Calculated properties

HSEsol gives LiPb11Sn4Te16 [Cm, No. 8] (spin-paired calculation) a calculated band gap of 0.00 eV.
r²SCAN predicts that hR6-calcium disilicide has a formation energy of -0.43 eV per atom. In experiments on CaSi2 (R-3m), the formation enthalpy is -113.4 kJ/mol, or -0.3918 eV/atom (6-layer polytype, powder, 298 K, Knudsen effusion mass spectrometry and microbalance).
the study of adsorption in HSE06+D4 (starting from r2SCAN's structures) gives the (0001) surface of K2Pd2Sn [P-3m1] an adsorption energy of H by HSE06+D4 of -0.28 eV, an adsorption energy of CO by HSE06+D4 of -0.87 eV and an adsorption energy of H less that of CO by HSE06+D4 of 0.59 eV.
r2SCAN+D4 predicts that TiMo7S16 [Cm, No. 8] has a magnetic moment of 0.00 μB per atom.